Computed values

compound, space group, case, method, remark, result, observed
Cs3AlF6 (tricesium hexafluoroaluminate), Fm-3m, -, PBE0, -, calculated band gap 9.19 eV, -
LaAsSb, P4/nmm, -, r2SCAN, -, volume 27.7 Å³ per atom, -
ordered In0.625Ga0.375As, C2/m, -, r2SCAN, -, density 6.696 g/cm³; mean distance to the nearest neighbour 2.720 Å; lattice constant a 13.60 Å; lattice constant b 7.870 Å; lattice constant c 6.793 Å; β of the conventional cell 109.3 °, -
Ag5BrCo2S4, I4mm, at the lattice parameters of Na5Co2S4Br, HSE06, -, calculated band gap 0.77 eV, -
AgCu, P4/mmm, +2% uniaxial strain along [100], EAM (force field), -, "energy relative to the unstrained cell 3.046 meV/atom; uniaxial stress, positive in tension 3.083 GPa", -
GaO6ScW, P-31c, -, HSE06, doubtful, electron effective mass 0.98 electron masses, -
Ca2SnBiO6, R3, -, MACE-MPA-0 (machine-learned potential), -, lowest optical phonon at the zone centre (negative if imaginary) 141.3 cm⁻¹, -
Ti3STe5, P3m1, on the lattice of Hf3STe5, HSE06+D3(BJ), -, calculated band gap 0.00 eV, -
ordered In0.5Ga0.5As0.75Sb0.25, Fmm2, -, SCAN+rVV10, -, volume 26.7 Å³ per atom, -
AuCoNi8V2, P-4m2, -, MACE-MPA-0 (machine-learned potential), -, bulk modulus 212 GPa, -
zinc-blende ZnS, -, -, rVV10, -, volume 20.3 Å³ per atom, volume = 19.09 Å³/atom (diffraction)
RuPt3, P4/nmm, at 5 GPa, PET-OMAD-S (machine-learned potential), -, volume 14.3 Å³ per atom, -
AsISr2, R-3m, -, TASK, -, electron effective mass 0.46 electron masses, -
Ag2ScAsSe4, Imma, -, r2SCAN, doubtful: the gap is so narrow that the bands may be crossed or inverted, calculated band gap 0.07 eV, -
C2H4N2S2, P21/c, at 4 GPa, HSE06+D3(BJ), -, electron effective mass 1.66 electron masses, -
vacancy-ordered double perovskite cesium hexabromotellurate, Fm-3m, uniaxial [001] strain of +0.75%, r2SCAN, -, volume 37.7 Å³ per atom, unstrained Cs2TeBr6 (Fm-3m): volume = 35.85 Å³/atom (diffraction)
O8Sr3Ta2, R-3m, uniaxial [1-100] strain of +1%, MACE-MPA-0 (machine-learned potential), -, volume 16.6 Å³ per atom, -
FeIr4Al3, P4/mmm, -, MACE-MPA-0 (machine-learned potential), -, elastic constant C44 129.7 GPa; Poisson's ratio (Hill average) 0.336; longitudinal speed of sound in a polycrystal 5.338 km/s; transverse speed of sound in a polycrystal 2.651 km/s; elastic Debye temperature 369.7 K, -
CaLaTe4Y2, Cmmm, -, HSE06, -, calculated band gap 0.00 eV, -
BaCo3O6Sr2, C2, -, r2SCAN, -, volume 15.6 Å³ per atom, -
C18H8B2N4O4, P-1, -, r2SCAN+D3(BJ), -, volume 11.1 Å³ per atom, "volume = 11.64 Å³/atom (173 K, diffraction)"
Hg2MgSTe2, I-4m2, "+1% biaxial strain in (110), no Poisson relaxation", GAM, -, "energy relative to the unstrained cell 1.147 meV/atom; mean in-plane stress, positive in tension 0.650 GPa", -
NpIr2, R-3m, -, PBEsol, -, magnetic moment 0.00 μB per atom, -
Ag6Ba2In, P-3m1, -, PBEsol, -, reflectance at 589 nm 67.39 %; refractive index at 589 nm 1.607; extinction coefficient at 589 nm 3.594; refractive index at 193 nm 0.890; extinction coefficient at 193 nm 1.449, -